Calculated properties

* rhombohedral MgPb3SnTe5 (No. 160): PET-OMAD-S (machine-learned potential) lowest optical phonon at the zone centre (negative if imaginary) 32.04 cm⁻¹
* cubic CaLiYIn (No. 216): SevenNet-l3i5 (machine-learned potential) lowest optical phonon at the zone centre (negative if imaginary) 83.51 cm⁻¹
* trigonal SrMg5Bi4 (No. 164): PBEsol lowest optical phonon at the zone centre (negative if imaginary) 34.97 cm⁻¹, mean lattice thermal conductivity at 300 K 1.436 W/(m K), lattice thermal conductivity across the c axis at 300 K 1.329 W/(m K), lattice thermal conductivity along the c axis at 300 K 1.649 W/(m K), mean lattice thermal conductivity at 300 K with a single isotope of each element 1.440 W/(m K)
* rhombohedral PdAu2Zn2 (No. 166): r2SCAN lowest optical phonon at the zone centre (negative if imaginary) 92.08 cm⁻¹
* pyrochlore Sc2Si2O7 (Fd-3m), -1% biaxial strain in the (111) plane: PBEsol lowest optical phonon at the zone centre (negative if imaginary) -29.49 cm⁻¹, mean electronic relative permittivity 4.446, long-wavelength refractive index (mean over directions) 2.108, birefringence (extraordinary less ordinary index) 0.003 [expt.: unstrained Sc2Si2O7 (thortveitite, C2/m): refractive index 1.809 (single crystal, at 589 nm, greatest principal value)]
* monoclinic RhAlI6 (No. 5): r2SCAN+D3(BJ) lowest optical phonon at the zone centre (negative if imaginary) 55.62 cm⁻¹
* tetragonal SrCu2O2 (No. 141), -0.8% [110] uniaxial strain: r2SCAN+D4 lowest optical phonon at the zone centre (negative if imaginary) 55.28 cm⁻¹, long-wavelength refractive index (mean over directions) 2.368
* tetragonal HfIr (No. 123), constrained to the NbIr lattice: vdW-DF3-opt1 lowest optical phonon at the zone centre (negative if imaginary) 124.1 cm⁻¹
* HfW4S10 (C2/m): r2SCAN+rVV10 lowest optical phonon at the zone centre (negative if imaginary) 43.82 cm⁻¹
* orthorhombic BaCaSiBi (No. 47): PET-OMAD-S (machine-learned potential) lowest optical phonon at the zone centre (negative if imaginary) 56.62 cm⁻¹
* orthorhombic ordered RuCuZn1.5Cd0.5 (No. 69), biaxial ε∥ = -1%, (001) plane: PBEsol lowest optical phonon at the zone centre (negative if imaginary) 61.80 cm⁻¹
* tetragonal LiHg2BSe4 (No. 82), biaxial ε∥ = +3%, (001) plane: PET-MAD-S 1.6 (machine-learned potential) lowest optical phonon at the zone centre (negative if imaginary) 33.99 cm⁻¹
* zinc blende cadmium(II) sulfide (No. 216), +2% [001] uniaxial strain: r2SCAN lowest optical phonon at the zone centre (negative if imaginary) 224.7 cm⁻¹, mean lattice thermal conductivity at 300 K 15.38 W/(m K), lattice thermal conductivity across the c axis at 300 K 15.21 W/(m K), lattice thermal conductivity along the c axis at 300 K 15.72 W/(m K), mean lattice thermal conductivity at 300 K with a single isotope of each element 16.21 W/(m K) [expt.: unstrained CdS (P63mc): thermal conductivity 20 W/(m K) (283 K, handbook value), thermal conductivity 20 W/(m K) (along c, 300 K); unstrained CdS (greenockite, P63mc): thermal conductivity 14 W/(m K) (in the basal plane)]
* Ga6AlSb7 (I-4m2): PET-OMat-S (machine-learned potential) lowest optical phonon at the zone centre (negative if imaginary) 36.06 cm⁻¹, mean lattice thermal conductivity at 300 K 19.92 W/(m K), lattice thermal conductivity across the c axis at 300 K 22.40 W/(m K), mean lattice thermal conductivity at 300 K with a single isotope of each element 20.24 W/(m K)
* hexagonal Nb4B2SnTe (No. 187): r2SCAN lowest optical phonon at the zone centre (negative if imaginary) 88.12 cm⁻¹
* delafossite CuInO2 (R-3m): SevenNet-0 (machine-learned potential) lowest optical phonon at the zone centre (negative if imaginary) 109.9 cm⁻¹